anisotropic Eliashberg theory in PBEsol run on hexagonal CeRhIn (P-62m) finished: T_c obtained by solving the anisotropic Eliashberg equations = 0.0 K
HSE06 run on hexagonal BaSrO₂ (P6₃/mmc) finished: calculated VBM–CBM gap = 4.3 eV
r2SCAN run on cubic silver niobium oxide finished: conduction-band effective mass = 0.44 m₀
r2SCAN run on BaHf4S8 (R-3m) finished: current spin polarization P (majority minus minority) = 0.0 %, lowest intraband plasma frequency over all polarization directions = 0.70 eV, ħω_p (largest principal component) = 3.42 eV, product of bulk resistivity and electron mean free path = 31.3 10⁻¹⁶ Ω m², (ρλ)_min (best transport axis) = 21.4 10⁻¹⁶ Ω m², highest ρλ among the transport axes = 428.3 10⁻¹⁶ Ω m²
r2SCAN run on hexagonal TiIrGa (P-62m) finished: calculated density = 11.44 g/cm^3, energy relative to competing phases = -87 meV atom⁻¹, crystal binding energy relative to isolated atoms = 5.75 eV/atom, density of states at the Fermi level = 0.14 per eV per atom
phonons alone in r2SCAN, at 300 K run on HfAl6 (Cmmm) finished: electron MFP at 300 K from r²SCAN = 13.2 nm
r2SCAN run on trigonal K₃NaCr₂O₈ (P-3m1) finished: total magnetic moment per atom = 0.0 μB per atom
LDA run on orthorhombic Cs₂K₄Au₃S₂ (Immm) finished: total magnetic moment per atom = 0.0 μB per atom
r2SCAN run on monoclinic Nd₃Y(BO₃)₄ (Pm) finished: formation energy = -3.3 eV/atom
PET-MAD, anharmonic (SCPH), on a structure that the potential relaxed and DFT didn't run on monoclinic lithium stannate (C2/m), temperature: 300 finished: lowest static phonon frequency in the supercell at 300 K (SCPH, machine-learned potential) = 60 cm-1, static frequency of the softest cell-doubling mode at 300 K (SCPH, machine-learned potential) = 60 cm-1, SCPH anharmonicity score at 300 K computed with a machine-learned interatomic potential = 0.23, vibrational contribution to the free energy at 300 K by SCPH with a machine-learned force field (MLFF) = 42.0 meV atom⁻¹, SCPH stabilisation temperature with a machine-learned force field = 0.0 K
r2SCAN run on trigonal LiSc₂Be₆P₆ (P-31m) finished: calculated VBM–CBM gap = 0.0 eV
the learned potential PET-MAD, at its own relaxed structure and not DFT's run on hexagonal Th₃Be₂Si₃F (P-62m) finished: MLIP-relaxed volume = 19.92 Å^3/atom, ML-potential energy of formation for structures optimised with the same potential = -1.122 eV/atom, formation energy with respect to competing phases, with relaxations and energies from the same ML interatomic potential = 86 meV atom⁻¹
r2SCAN+rVV10 run on rhombohedral TlInCl₂ (R-3m) finished: formation energy = -1.0 eV/atom
r2SCAN+rVV10 run on orthorhombic CsCuZrSe₃ (Cmcm) (remark: without LO-TO splitting) finished: ω_max(Γ) = 232 cm-1
HSE06 run on WO2Cl2 (Fmm2) finished: calculated VBM–CBM gap = 3.6 eV [experiment: WO2Cl2 (Cc): band gap 2.8 eV (UV-vis diffuse reflectance)]
r2SCAN+rVV10 run on monoclinic KSb (P2₁/c) finished: m_h* along the heaviest direction = 8.15 m₀, energy separation between the highest and second-highest valence bands at the VBM k-point = 0.13 eV, closest approach in energy of the next band to the lowest conduction band in the vicinity of the CBM = 0.36 eV, minimum VB1–VB2 splitting over states near the VBM = 0.00 eV, complexity factor N_v*K* for electrons = 1.9